r²SCAN+D3(BJ)-ATM+SOC run on tetragonal KLiO [I4/mmm] (remark: doubtful) finished: harmonic average of the effective mass of holes over crystal directions = 3.824 m_e
GGA-PBE run on orthorhombic Ni3Cu3Sn2 [Pmm2] (remark: doubtful: it includes the strain energy of another functional's geometry) finished: formation energy = -0.01 eV atom⁻¹
r²SCAN+D3(BJ) run on HP3-SiS2 finished: formation energy = -0.81 eV atom⁻¹ [experimental value: SiS2 (Ibam): formation enthalpy = -250 kJ/mol, or -0.88 eV/atom (298 K, thermochemical tables)]
GW (G0W0 from PBE) run on β-Mg3As2, +2% biaxial strain parallel to (10-10) finished: calculated energy gap = 1.30 eV [experimental value: unstrained Mg3As2 (cubic, Ia-3): band gap = 2.6 eV]
GGA-PBEsol run on BaSrZr2O6 [Pmm2], -3% uniaxial strain along [001] finished: strain energy = 10.86 meV per atom, uniaxial tensile stress (negative in compression) = -8.864 GPa
GGA-PBE run on ZrTi2MoN4 [R3m] finished: near-Fermi-level density of states (DOS, window half-width ≈ 0.2 eV) = 0.466 states/eV per atom
GGA-PBEsol run on triclinic TaSbO5 [P1], P1 site ordering, fraction of unlike pairs = 67% finished: calculated energy gap = 1.85 eV
SevenNet-0 (machine-learned potential) run on LuMnCo [Imma] (remark: not the ground state; without LO-TO splitting) finished: highest Γ-point phonon frequency = 210 cm⁻¹
GGA-PBEsol run on hexagonal Ca3Ag3PBi2 [P-6] finished: lowest zone-center optical phonon frequency (negative if imaginary) = 50.52 cm⁻¹
DFT-LDA run on monoclinic HfTaSe4 [C2/m] finished: near-Fermi-level density of states (DOS, window half-width ≈ 0.2 eV) = 0.359 states/eV per atom
r²SCAN run on orthorhombic TiPdSi [F222] (remark: doubtful: it includes the strain energy of another functional's geometry) finished: formation energy = -0.40 eV atom⁻¹
optB86b-vdW run on trigonal PtAl [P3m1] finished: near-Fermi-level density of states (DOS, window half-width ≈ 0.2 eV) = 0.388 states/eV per atom